According to Hartree-Fock, orthorhombic Ba<sub>2</sub>VO<sub>3</sub>H (space group Immm) (at 12 GPa) has a magnetic moment of 0.00 μB/atom.

According to r2SCAN meta-GGA, orthorhombic MnFe<sub>2</sub>Ge<sub>3</sub> (space group Cmmm) has a magnetic moment of 1.06 μB/atom.

At the OFR2 level, orthorhombic FeAg<sub>2</sub> (space group Pnma) shows a magnetic moment of 0.93 μB/atom.

At the DFT-LDA level, MnAu2Ag6 (space group P-1) shows a magnetic moment of 0.45 μB/atom.

At the rVV10 level, monoclinic Ti<sub>2</sub>ZrMoS<sub>8</sub> (space group P2/m) (-2.25% uniaxial strain along [100]) shows a magnetic moment of 0.05 μB/atom.

According to LDA+U, trigonal NiPtF<sub>6</sub> (space group P312) has a magnetic moment of 0.25 μB/atom. When NiPtF6 (phase not stated) is measured, the saturation moment per atom is 0.138 μB (4.2 K).

According to DFT-LDA, monoclinic ScVTa<sub>2</sub>O<sub>8</sub> (space group P2) (+3% biaxial strain in the (001) plane) has a magnetic moment of 0.17 μB/atom.

At the r2SCAN meta-GGA level, tetragonal Ta<sub>2</sub>VO<sub>6</sub> (space group P4<sub>2</sub>/mnm) (+1% biaxial strain in the (001) plane) (remark: not the ground state) shows a magnetic moment of 0.33 μB/atom.

At the r²SCAN+rVV10 level, tetragonal MnPt<sub>5</sub>Zn<sub>4</sub> (space group P4/mmm) shows a magnetic moment of 0.45 μB/atom.

At the HSE06+D3(BJ) level, triclinic C<sub>10</sub>H<sub>2</sub>CuF<sub>12</sub>O<sub>4</sub> (space group P-1) (at 2 GPa) shows a magnetic moment of 0.03 μB/atom.

According to DFT (PBEsol), monoclinic K<sub>2</sub>NiPbO<sub>4</sub> (space group P2/m) has a magnetic moment of 0.25 μB/atom.

According to HSE06 hybrid DFT, tetragonal FeNi<sub>3</sub> (space group I4/mmm) (on the lattice of FePd3) has a magnetic moment of 1.46 μB/atom. As measured, unstrained FeNi3 (Pm-3m) has a saturation moment per atom of 1.183 μB (magnetic induction).

According to WC, orthorhombic W<sub>2</sub>CoPt (space group Pmmm) (on the lattice of W2IrPt) has a magnetic moment of 0.08 μB/atom.

At the v2-sregTM level, orthorhombic CoNi<sub>7</sub>B<sub>4</sub> (space group Amm2) shows a magnetic moment of 0.09 μB/atom.

At the r2SCAN meta-GGA level, La2CoN3 (space group Immm) shows a magnetic moment of 0.35 μB/atom.

According to r²SCAN+SOC, tetragonal GdCr<sub>2</sub>Ge<sub>2</sub> (space group I4/mmm) (on the lattice of NpCr2Ge2) has a magnetic moment of 1.40 μB/atom.

According to r2SCAN meta-GGA, tetragonal NpBr<sub>4</sub> (neptunium(IV) bromide) (space group I4<sub>1</sub>/amd) (+2.25% biaxial strain in the (100) plane, other dimensions held) has a magnetic moment of 0.60 μB/atom.

At the DFT (PBEsol) level, CrTa4NbSi6 (space group P2/m) shows a magnetic moment of 0.15 μB/atom.

At the optB88-vdW+U level, rhombohedral Sc<sub>2</sub>MnMoO<sub>6</sub> (space group R3) shows a magnetic moment of 0.70 μB/atom.

According to PBE+U, Ca2NiAsO6 (space group I4/m) has a magnetic moment of 0.10 μB/atom.

According to DFT-LDA, cubic NbNi<sub>7</sub> (space group Fm-3m) has a magnetic moment of 0.00 μB/atom.

According to OFR2, rhombohedral LaRu<sub>2</sub>FeO<sub>6</sub> (space group R3) (+2.4% biaxial strain in the (0001) plane) has a magnetic moment of 0.52 μB/atom.

At the DFT (PBEsol) level, Sr2IrInO6 (space group C2/m) shows a magnetic moment of 0.20 μB/atom.

According to r2SCAN meta-GGA, Ni7Ag4 (space group C2/m) (on the lattice of Pt7Ag4) has a magnetic moment of 0.41 μB/atom.

At the r²SCAN+D3(BJ) level, monoclinic VBr<sub>3</sub> (vanadium tribromide) (space group C2/m) (spins ferromagnetic) shows a magnetic moment of 0.50 μB/atom.

At the HSE06 hybrid DFT level, Sr2MnNbO6 (space group I4/m) shows a magnetic moment of 0.40 μB/atom.

According to DFT (PBEsol), orthorhombic TiCr<sub>2</sub>NbO<sub>8</sub> (space group C222) (at 6 GPa) has a magnetic moment of 0.42 μB/atom.

At the LAK level, orthorhombic TiVCr<sub>2</sub>N<sub>4</sub> (space group Pmmm) shows a magnetic moment of 0.69 μB/atom.

According to AM05+SOC, Fe3Si2 (space group R-3m) (-2.25% biaxial strain in the (0001) plane) has a magnetic moment of 0.92 μB/atom.

At the DFT (PBEsol) level, tetragonal Tl<sub>2</sub>NiSnTe<sub>4</sub> (space group I-42m) (remark: doubtful: it relaxed to a cell whose proportions differ from the given one's by over 8%) shows a magnetic moment of 0.00 μB/atom.

At the vdW-DF-C09 level, rhombohedral Cu<sub>3</sub>CdHfO<sub>6</sub> (space group R3m) shows a magnetic moment of 0.00 μB/atom.

According to SCAN+rVV10, trigonal SrMnSO<sub>6</sub> (space group P312) has a magnetic moment of 0.33 μB/atom.